DFT results

formula; symmetry; system; method; remark; result; experimental value
MoSSe3W; #25; -; HISS; -; "theoretical widest DOS gap near the Fermi level EF 1.578 eV; theoretical highest occupied to lowest unoccupied eigenvalue gap 1.578 eV"; -
Ba2F6Mg(100) slab; #139; film thickness 6.0 Å; HSE12s+SOC; -; ionization potential 9.63 eV; -
Ni2PtSi4; #166; -; r2SCAN; -; atomic volume 13.6 A^3/atom; -
cubic double perovskite AlNbO6Sr2; -; Cr_Al, substitution level 1/4; GW (G0W0 from r²SCAN); -; "theoretical widest DOS gap near the Fermi level EF 3.372 eV; theoretical highest occupied to lowest unoccupied eigenvalue gap 3.372 eV"; -
Cu2GeTe3; Imm2; (010) surface, 12.6 Å film; HSE06; -; average DOS within approximately ±0.2 eV of the Fermi level 0.064 states/eV per atom; -
AlAsSZn; #160; -; PBEsol; -; atomic volume 21.1 A^3/atom; -
AsCoNb; #62; -; PBEsol; -; average DOS within approximately ±0.4 eV of the Fermi level 0.761 states/eV per atom; -
Se5TeZn6; #5; -; PBEsol; -; atomic volume 20.9 A^3/atom; -
wurtzite GaP; #186; Zn_Ga, substitution level 1/18; r2SCAN; -; "lattice constant a 3.832 Å; c-axis lattice parameter 6.346 Å; mean dopant–neighbour distance over the 4 closest atoms 2.349 Å; volumetric strain based on volume per atom -0.314 %"; -
alpha-O8V2Zn3; -; Fe_Zn (site 1 of 2), substitution level 1/6; mTASK; -; theoretical highest occupied to lowest unoccupied eigenvalue gap 0.844 eV; -
Ag2CdS4Sn; #6; Va_Ag^× (site 1 of 2), 32-atom cell, chemical potentials of the pure elements; r2SCAN; -; E_form 1.02 eV; -
ordered Zr0.5Ti0.5Te2; #10; Sn_Te (next to 1 Ti and 2 Zr), substitution level 1/16; r²SCAN+D3(BJ); -; substitution energy 2.21 eV; -
Mg6PtGa2; P-62m; -; PBEsol; -; lowest optical phonon frequency at Γ (imaginary shown as negative) 55.70 cm-1; -
FeAlO4; I41md; neutral Fe-on-Al antisite, 36-atom cell; r2SCAN; not the ground state; "average displacement of first-nearest-neighbor atoms away from the defect site -0.022 Å; largest displacement magnitude among host-lattice atoms 0.043 Å"; -
D019 InNi3; -; -; HISS; -; "average DOS within approximately ±0.4 eV of the Fermi level 0.291 states/eV per atom; spin polarization around the Fermi energy -31.18 %; maximum site-projected spin moment 0.728 Bohr magnetons"; -
Au6MgZr; #12; Ta_Zr, substitution level 1/4; HSE06; -; average DOS within approximately ±0.4 eV of the Fermi level 0.274 states/eV per atom; -
RaTe(001) slab; #225; film thickness 10.7 Å; PET-MAD-S 1.6 (machine-learned potential); -; surface formation energy 0.28 J m⁻²; -
GeZr3; #1; Zr_Ge^×, 32-atom simulation cell; r2SCAN; -; average DOS within approximately ±0.4 eV of the Fermi level 0.920 states/eV per atom; -
anti-ReO3 Cu3N; -; Ir_Cu, substitution level 1/24; HSEsol; doubtful: the moment doesn't fit the electron count, so bands are partly filled on this k-mesh; "theoretical highest occupied to lowest unoccupied eigenvalue gap 0.000 eV; total spin magnetic moment of the cell 0.998 Bohr magnetons; maximum site-projected spin moment 0.708 Bohr magnetons"; -
OSZn2; #122; -; r2SCAN; -; atomic volume 15.2 A^3/atom; -
O7PbSrTa2; #5; -; PBEsol; -; atomic volume 17.9 A^3/atom; -
GeMnPt(11-20) slab; #187; film thickness 10.6 Å; HSE06; -; "average DOS within approximately ±0.2 eV of the Fermi level 0.300 states/eV per atom; spin polarization around the Fermi energy -22.36 %; maximum site-projected spin moment 4.312 Bohr magnetons"; -
Mg3Ir2CuIn3; P-62m; (10-10) surface, 13.2 Å film; PBEsol; doubtful; average DOS within approximately ±0.2 eV of the Fermi level 0.408 states/eV per atom; -
Pd3PtSe8; #12; Se_i^×, 36-atom cell, chemical potentials of the pure elements; HSE06; doubtful: it includes the strain energy of another functional's geometry; E_form 2.19 eV; -
MoTi5(001) slab; #2; film thickness 19.8 Å; HSE06; -; workfunction 4.24 eV; -
BiBrSe; -; Va_Br^× in a sheet, 36-atom simulation cell; PBEsol; doubtful; EA 4.98 eV; -
Hf3Se6SnTe2; -; Br_Te (next to 3 Hf) in a sheet, substitution level 1/6; HSE06; doubtful; workfunction 5.35 eV; -
B4NbTi2(100) slab; #71; film thickness 7.6 Å; HSE06; -; average DOS within approximately ±0.2 eV of the Fermi level 0.374 states/eV per atom; -
Ag3PS4; #31; Se_Ag (site 1 of 2), substitution level 1/12; r2SCAN; -; "lattice constant a 7.946 Å; cell parameter along the b axis 6.775 Å; c-axis lattice parameter 6.456 Å; mean dopant–neighbour distance over the 4 closest atoms 2.749 Å; volumetric strain based on volume per atom 1.113 %"; -
Ge6Se5Te(010) slab; #8; film thickness 5.9 Å; PBE0@PBE; -; EA 3.72 eV; -
CaO3Zr; #140; -; PBEsol; -; atomic volume 13.0 A^3/atom; CaO3Zr (Pm-3m): volume = 12.99 Å³/atom (diffraction)
Fe2Ge(100) slab; #139; film thickness 7.6 Å; r2SCAN; -; "average nearest-neighbor distance 2.444 Å; height difference between the highest and lowest nuclei in the film 6.340 Å; shortest nearest-neighbor distance 2.400 Å"; -